Computed values

Cu<sub>2</sub>NI in I-4m2, at a pressure of 8 GPa | DFT (LDA) | density of states within about 0.2 eV of the Fermi energy: 0.630 states/eV per atom | average v<sub>F</sub>: 3.682 10⁵ m/s
SbIn<sub>2</sub>Bi<sub>3</sub> in P-6m2, under biaxial strain of -1.5% in the (10-10) plane | DFT-PBE (remark: doubtful) | strain energy E<sub>s</sub>: 0.650 meV per atom
LiAgClBr in P4/mmm, -2.4% biaxial strain in the (100) plane | DFT-PBE | atomic volume: 21 Å³ per atom
GeSi3O8 in C2/m, at 6 GPa | HSE06@PBE | calculated minimum direct energy gap: 6.209 eV
FeNbAs<sub>2</sub>Cl<sub>2</sub> in P-6m2, +2% biaxial strain in (0001), no Poisson relaxation | PBE+D3(BJ) | magnetic moment: 0.1 μB/atom
YInAlN<sub>3</sub> in P-3m1, ordering with P-3m1 symmetry, 0% of pairs unlike | PBE0 | calculated bandgap energy: 2.6 eV
ZrTiMoSi6 in P2 | DFT-PBE | calculated bandgap energy: 0.0 eV
Ag in Fm-3m | DFT-PBE | atomic volume: 18 Å³ per atom; vs expt.: volume = 16.87 Å³/atom (diffraction)